Calculated properties

Q: What does DFT (LDA) give for tetragonal Ta2NbMo3 (#123)?
A: The density of electronic states g(E) within roughly 0.2 eV on either side of the Fermi level is 0.626 states/eV per atom.

Q: What does DFT (LDA) give for Mo (Im-3m)?
A: The density of electronic states g(E) within roughly 0.2 eV on either side of the Fermi level is 0.642 states/eV per atom, the avg. Fermi velocity v_F is 7.777 10⁵ m/s, the isotropically averaged Drude plasma energy is 8.646 eV and the orientationally averaged ρλ figure of merit is 6.017 10⁻¹⁶ Ω m².
As measured, it has a plasma energy of 7.46 eV (Drude fit by eye to infrared optical constants). As measured, Mo (Im-3m) has a product of resistivity and mean free path of 6.2 10⁻¹⁶ Ω m² (film, 295 K, by Fuchs' model, Fuchs-Sondheimer fit of resistivity against thickness).

Task: estimate the DFT-r2SCAN result for cubic ZrPdAuZn (#216).
Answer: density of electronic states g(E) within roughly 0.2 eV on either side of the Fermi level 0.588 states/eV per atom, avg. Fermi velocity v_F 5.338 10⁵ m/s, isotropically averaged Drude plasma energy 5.336 eV and orientationally averaged ρλ figure of merit 10.24 10⁻¹⁶ Ω m²

Task: estimate the MS2 result for AuInPd2 (P4/mmm).
Answer: density of electronic states g(E) within roughly 0.2 eV on either side of the Fermi level 0.292 states/eV per atom

Q: What does DFT-PBEsol give for orthorhombic Hf3TiIn (#44)?
A: The density of electronic states g(E) within roughly 0.2 eV on either side of the Fermi level is 1.089 states/eV per atom, the Hill shear modulus is 44.90 GPa, the Hill Young's modulus E_H is 118.9 GPa, the isotropic Poisson ratio (VRH) is 0.324, the v_L (polycrystal) is 3.903 km/s and the transverse elastic wave velocity in the polycrystal is 1.993 km/s.

Task: estimate the DFT-PBEsol result for orthorhombic ordered Ba0.5Ca0.5AgSn (#44) (-0.75% (100) biaxial strain).
Answer: density of electronic states g(E) within roughly 0.2 eV on either side of the Fermi level 0.362 states/eV per atom, ΔE vs. the undeformed cell 0.694 meV per atom and mean in-plane stress (negative in compression) -0.580 GPa

Task: estimate the DFT-PBEsol result for trigonal Ti2RuAl3 (#156).
Answer: density of electronic states g(E) within roughly 0.2 eV on either side of the Fermi level 0.951 states/eV per atom, isotropically averaged Drude plasma energy 3.673 eV, Drude plasma frequency for light polarized in the basal plane 4.218 eV, bare c-axis plasma frequency ω_p,c 2.212 eV, orientationally averaged ρλ figure of merit 11.56 10⁻¹⁶ Ω m² and in-plane ρ_0 × λ (⊥ c) 9.687 10⁻¹⁶ Ω m²

Q: What does MS-B86bl give for tetragonal MnCo5Ni2 (#139)?
A: The density of electronic states g(E) within roughly 0.2 eV on either side of the Fermi level is 0.511 states/eV per atom, the spin polarisation in the vicinity of the Fermi level is -37.64 % and the largest local magnetic moment (spin contribution) is 3.343 μB.